Calculated properties

Q: What does HSE06+D3(BJ) give for HRhS₂ (Pmn2₁)?
A: The volume is 15.0 Å³/atom.

Q: What does MACE-MPA-0 (machine-learned potential) give for GaNb₂TiC₃ (R3m)?
A: The volume is 12.2 Å³/atom.

Task: estimate the r2SCAN meta-GGA result for AuIn2 (Fm-3m).
Answer: volume 23.8 Å³/atom
As measured, AuIn2 (Fm-3m) has a volume of 22.91 Å³/atom (diffraction).

Q: What does OFR2 give for AlAu₂Mg₂ (C2/m)?
A: The volume is 18.4 Å³/atom.

Task: estimate the WC result for PtY₂O₂ (I4/mmm).
Answer: volume 16.7 Å³/atom

Q: What does AM05 give for Ir₂Nb₂Sr (I4/mmm)?
A: The volume is 20.8 Å³/atom.

Task: estimate the DFT (PBEsol) result for B2 PdAl (Pm-3m).
Answer: volume 14.1 Å³/atom

Task: estimate the HSE06+D3 result for CdPSeO₂ (C2/m).
Answer: volume 18.9 Å³/atom

Task: estimate the PET-MAD-S 1.6 (machine-learned potential) result for Zn₃Hg₂S₂Te₃ (Imm2) (+2% strain applied along the [100] axis).
Answer: volume 27.5 Å³/atom

Task: estimate the DFT (PBEsol) result for ordered Cd₀.₅Zn₀.₅S (P4̄m2).
Answer: volume 21.9 Å³/atom

Task: estimate the HSE12s result for ordered Si₂.₅Ge₁.₅C (R3m) (P = 6 GPa).
Answer: volume 15.6 Å³/atom

Task: estimate the PET-OMat-S (machine-learned potential) result for Ir₄MnEr (F4̄3m) (remark: not the ground state).
Answer: volume 17.1 Å³/atom

Q: What does PET-OMat-S (machine-learned potential) give for InHfMg₂ (P4/mmm)?
A: The volume is 21.3 Å³/atom.

Task: estimate the r2SCAN meta-GGA result for IrInS (Pmn21).
Answer: volume 18.5 Å³/atom

Task: estimate the DFT (PBEsol) result for Ga₂Zr (P6/mmm).
Answer: volume 17.3 Å³/atom
As measured, Ga2Zr (Cmmm) has a volume of 17.69 Å³/atom (diffraction).

Task: estimate the MACE-MPA-0 (machine-learned potential) result for In₄AsP₂Te (Cmmm).
Answer: volume 23.8 Å³/atom